Simulation summary

| compound | symmetry | case | method | remark | result | experiment |
|---|---|---|---|---|---|---|
| Fe₃GaSi₂ | P4/mmm | - | PBEsol | - | N(E) within ~0.4 eV of EF 0.640 states/eV per atom; Γ-point frequency of the computational cell's topmost phonon branch 442.3 cm-1 | - |
| ZrV₂N₃ | P4/mmm | - | r2SCAN | - | ρ 6.297 g/cm³; average nearest-neighbour interatomic distance 2.090 Å; lattice parameter along the a axis 3.104 Å; length of lattice vector c 12.87 Å; V-site bond length averaged over the 6 nearest neighbours 2.167 Å | - |
| wurtz-kesterite Cu₂ZnSiS₄ | - | +1.5% biaxial strain in the (001) plane, other dimensions held | PBEsol | - | softest optical mode frequency at q = 0 (negative if unstable) 70.13 cm-1; average high-frequency dielectric constant 7.778; isotropically averaged refractive index n(λ → ∞) 2.789 | - |
| Ag₂CdGeTe₂Se₂ | C2 | -1.5% biaxial strain in the (100) plane | PBEsol | - | softest optical mode frequency at q = 0 (negative if unstable) 26.78 cm-1 | - |
| In4GaAlN6 | P3m1 | - | PBEsol | doubtful: the gap is so narrow that the bands may be inverted | average electron effective mass 0.05 m0 | - |
| CaSr₃Zn₂ | P4mm | on the lattice of BaSr3Zn2 | PBEsol | - | ab-plane electron-phonon resistivity at 300 K 25.95 uOhm cm; phonon-limited resistivity along the c axis at 300 K 25.67 uOhm cm; electron-phonon coupling strength λ 0.268; electronic mean free path at T = 300 K 8.876 nm | - |
| rock-salt GaP | - | - | r2SCAN+SOC | - | V/N 16.8 A^3/atom | GaP (F-43m): volume = 20.24 Å³/atom (diffraction) |
| LuZr2NbO8 | I-4 | - | HSE06 | - | theoretical direct gap Eg,dir 5.259 eV | - |
| Cu₂CdSnSeSTe₂ | Cm | - | r2SCAN | - | average nearest-neighbor distance around Se (CN = 4) 2.573 Å; average nearest-neighbor distance around S (CN = 4) 2.422 Å | - |
| Sr₂ScBiO₆ | R3̄ | - | r2SCAN+D3(BJ)-ATM | without LO-TO splitting | ω_max(Γ) 722 cm-1 | - |
| BaZnOSe | P3m1 | - | mTASK | - | average electron effective mass 0.25 m0 | - |
| ZrPt₂ | Immm | - | r2SCAN+SOC | - | theoretical Eg 0.00 eV | - |